| Compound | Space group | Case | expt. | Theory | Remark | Result |
|---|---|---|---|---|---|---|
| CrB-type NbB | - | - | volume 11.39 Å³/atom (diffraction) | r2SCAN+D3(BJ) | - | atomic volume 11.3 Å3/atom |
| CaMgScIn | F4̄3m, no. 216 | - | - | MS2 | - | ΔHf -0.27 eV atom⁻¹ |
| NbCo₃Si₄ | R3, no. 146 | - | - | DFT (LDA) | - | electronic DOS in a window of about ±0.2 eV centered on the Fermi energy 0.839 states/eV per atom |
| 2H-WS₂ | P6₃/mmc, no. 194 | uniaxial strain ε = +0.75% along [112̄0] | - | r2SCAN+D3(BJ) | - | E_strain 0.717 meV per atom; applied uniaxial stress (σ > 0 for tension) 1.768 GPa |
| LiZn2ScSe4 | I-42m | - | - | DFT-PBEsol | - | computed energy band gap 2.11 eV |
| Zn₄Pb₂Se₄TeS | Cm, no. 8 | - | - | DFT-PBEsol | without LO-TO splitting | ω_max(Γ) 330 cm-1 |
| SnS2 | Pbcn | - | - | MACE-MPA-0 (machine-learned potential) | - | atomic volume 22.9 Å3/atom |
| GaAl₃SbAs₃ | R3m, no. 160 | uniaxial strain ε = -1.2% along [11̄00] | - | SCAN+rVV10 | - | E_strain 1.176 meV per atom; applied uniaxial stress (σ > 0 for tension) -1.341 GPa |
| TiZrSSe₃ | P3m1, no. 156 | - | - | DFT-PBEsol | - | electronic DOS in a window of about ±0.2 eV centered on the Fermi energy 0.178 states/eV per atom |
| YZrCu | P4/nmm, no. 129 | - | - | DFT (LDA) | doubtful: it includes the strain energy of another functional's geometry | ΔHf -0.07 eV atom⁻¹ |
| ZnTiGa2 | P4/mmm | on the lattice of MgTiGa2 | - | hybrid DFT (HSE06) | - | lowest zone-center optical phonon frequency (negative if imaginary) 129.3 cm-1 |
| MgBeHg₂Te₄ | I4̄2m, no. 121 | - | - | DFT-PBEsol | - | atomic volume 30.5 Å3/atom |
| WHfSe₃Te | P3m1, no. 156 | - | - | OFR2 | - | electronic DOS in a window of about ±0.4 eV centered on the Fermi energy 0.336 states/eV per atom |
| Cs₂SrH₄ | I4/mmm, no. 139 | - | - | DFT-PBEsol | - | hole eff. mass (directional harmonic avg.) 1.040 m_e; VRH shear modulus G 10.23 GPa; Young's modulus (Voigt–Reuss–Hill average) 25.21 GPa; stiffness matrix element C11 36.76 GPa; stiffness matrix element C12 5.20 GPa |
| AgTlI₂ | I4/mcm, no. 140 | at 3 GPa | AgTlI2 (I4/mcm) at ambient pressure: volume 33.30 Å³/atom (diffraction) | PET-OMat-S (machine-learned potential) | - | atomic volume 31.2 Å3/atom |
| RbSrH2F | P4/mmm | - | - | DFT (r2SCAN) | - | ΔHf -1.51 eV atom⁻¹ |
| Li3Ag2AuF6 | C2/m | - | - | HISS+SOC | without LO-TO splitting | ω_max(Γ) 556 cm-1 |
| Sr₃Ca₃Pt₃Ag₂Au | C2, no. 5 | (100) biaxial strain, ε = +1.2% | - | hybrid DFT (HSE06) | - | electronic DOS in a window of about ±0.4 eV centered on the Fermi energy 0.343 states/eV per atom; E_strain 2.188 meV per atom; average in-plane normal stress (+ tensile, − compressive) 1.049 GPa |
| Ti₂Au | I4/mmm, no. 139 | - | - | DFT (LDA) | - | atomic volume 16.1 Å3/atom |
| Na₈Se₃O | Pm3̄m, no. 221 | - | - | DFT (LDA) | - | computed energy band gap 1.57 eV |
| Tl₂Li₃I₅ | C2/m, no. 12 | - | - | MACE-MPA-0 (machine-learned potential) | - | ΔHf -1.11 eV atom⁻¹ |
| Rb2MnI4 | I4/mmm | -1.5% biaxial strain in the (001) plane | - | hybrid DFT (HSE06) | - | strain perpendicular to the (001) plane 1.099 % |
| Mo3SSe4Te | Cm | - | - | r2SCAN+D3(BJ) | doubtful | electron effective mass m* 0.66 m_e |
| Hf₃TaC | Pm3̄m, no. 221 | - | - | hybrid DFT (HSE06) | - | atomic volume 18.2 Å3/atom |